Formula; Space group; Case; Theory; Remark; Result; experiment
AlZnTi3(010); No. 63; 10.3 Å film; vdW-DF-cx; -; electronic density of states near the Fermi level (within about 0.2 eV) 1.605 states/eV per atom; -
CaCu2GeS4; I-42m; -; SG4; -; m_e* 0.22 m_0; -
PtSn2S4Se2; No. 8; 2D form, 2 layers; HISS; doubtful; electron affinity χ 4.81 eV; -
Rb2PoCl6(101); No. 87; 6.0 Å film; r2SCAN; -; VBM depth below vacuum 6.97 eV; -
Bi2CdMgCs2; No. 115; Cd_Mg×, 24-atom cell; PBEsol; -; electronic density of states near the Fermi level (within about 0.4 eV) 0.104 states/eV per atom; -
Ir2Ga; P2/m; neutral Ga vacancy, 24-atom cell, Ga-rich; PBEsol; -; formation enthalpy 2.61 eV; -
theta-aluminium oxide; -; Rh_Al (6-fold site), 1 in 24; PBEsol; -; ΔE_sub 6.26 eV; -
SbAsTe3; No. 62; P_As, 1 in 8; EV93; -; "theoretical max. energy gap near E_F 0.542 eV; theoretical highest occupied to lowest unoccupied eigenvalue gap 0.542 eV"; -
GaInHf6N; No. 216; -; PBEsol; -; formation energy from the elements -0.59 eV per atom; -
CrIr3; Pmmn; (001) surface, 9.3 Å film; vdW-DF-C09; doubtful: it includes the strain energy of another functional's geometry; specific surface energy 3.77 J/m2; -
NiY2Ge6; No. 6; Hf_Y (10-fold site), 1 in 8; r2SCAN; -; "cell length a 3.964 Å; unit-cell parameter b 4.027 Å; c lattice constant 10.78 Å; average nearest-neighbor distance at the 10-coordinate dopant site 2.958 Å; volume change per atom -1.766 %"; -
PtSrAs; No. 187; -; MACE-MPA-0 (machine-learned potential); -; volume per atom 23.8 Å³/atom; -
Au2InSbO4; P2/m; -; SevenNet-0 (machine-learned potential); -; alloy formation enthalpy from the R-3m parent compounds AuInO2 and AuSbO2 -2.527 meV per atom; -
Al3Tm(111); No. 221; 7.2 Å film; r2SCAN; doubtful: the cell isn't fully relaxed; "electronic density of states near the Fermi level (within about 0.2 eV) 1.716 states/eV per atom; spin polarization around the Fermi energy -60.86 %; maximum site-projected spin moment 1.672 Bohr magnetons"; -
LaCoPO; P4/nmm; (100) surface, 9.7 Å film; PBEsol; -; theoretical band gap 0.00 eV; bulk LaCoPO (P4/nmm): band gap 0 eV (metallic, no gap)
AuBa2P; No. 166; Ba_i×, 28-atom cell, from the pure elements; PET-OMat-S (machine-learned potential); -; formation enthalpy 1.05 eV; -
Nb2MoGe2; P4/mbm; -; PET-OMat-S (machine-learned potential); -; volume per atom 16.5 Å³/atom; -
InScN2(010); No. 26; 6.1 Å film; HSE06; -; theoretical band gap 2.23 eV; -
Sn2La2Sr; No. 127; Pb_Sn, 1 in 12; HSEsol; -; electronic density of states near the Fermi level (within about 0.4 eV) 0.532 states/eV per atom; -
Ge6TeSeS4; No. 8; -; PBEsol; -; "calculated density 5.052 g/cm3; avg. NN distance r_NN 2.551 Å; cell length a 6.948 Å; unit-cell parameter b 11.55 Å; c lattice constant 6.686 Å; lattice angle β of the conventional cell 109.3 °"; -
Zr2Ti4MoN7; P-1; neutral Ti vacancy (site 2 of 2), 42-atom cell, from the pure elements; PET-MAD-S 1.6 (machine-learned potential); -; formation enthalpy 2.20 eV; -
La3MgO; No. 221; V_Mg×, 40-atom cell; LDA; -; electronic density of states near the Fermi level (within about 0.4 eV) 0.862 states/eV per atom; -
PtPd2Ag3; P-3m1; -; vdW-DF3-opt1; doubtful; electronic density of states near the Fermi level (within about 0.4 eV) 0.641 states/eV per atom; -
Sn4Ge3Si9; No. 6; V_Ge× (next to 2 Ge, 1 Si and 1 Sn), 32-atom cell, from the pure elements; r2SCAN; doubtful; formation enthalpy 1.89 eV; -
Hf2S3Se; No. 11; V_S× (site 2 of 3), 24-atom cell; r2SCAN+D3(BJ)-ATM; doubtful: the moment doesn't fit the electron count, so bands are partly filled on this k-mesh; "net spin magnetic moment per cell 1.754 Bohr magnetons; maximum site-projected spin moment 0.201 Bohr magnetons"; -
CoC6N6H3 (cobalticyanic acid); No. 162; V_H×, 32-atom cell; r2SCAN; -; "mean radial shift ⟨Δr⟩ of the defect's first neighbours (negative if inward) 0.107 Å; displacement d_max of the most displaced host atom 0.391 Å"; -
K2B2S7; No. 2; V_S× (site 2 of 4), 44-atom cell, from the pure elements; SevenNet-0 (machine-learned potential); -; formation enthalpy 0.33 eV; -
AuCo2Si4; No. 166; Li_Au, 1 in 4; rev-vdW-DF2; doubtful: it includes the strain energy of another functional's geometry; ΔE_sub 0.21 eV; -
Hf2Sb(001); No. 139; 9.4 Å film; HSE06; doubtful: it includes the strain energy of another functional's geometry; specific surface energy 2.55 J/m2; -
KNbO3; Pm; Zr substituting for K, 1 in 6; rVV10; doubtful: it includes the strain energy of another functional's geometry; ΔE_sub 0.39 eV; -
AgGaO2; Pna21; (100) surface, 8.2 Å film; r2SCAN+rVV10; -; electron affinity χ 5.10 eV; -
Sr4SbP2; No. 122; P_Sb×, 28-atom cell, from the pure elements; r2SCAN; -; formation enthalpy -0.15 eV; -